PBE+U run on CsCuHfN2 [P-4m2] finished: atomic volume = 19.9 A^3/atom
GGA-PBE run on Ag [Fm-3m] finished: atomic volume = 18.1 A^3/atom; vs observed: volume 17.06 Å³/atom (diffraction)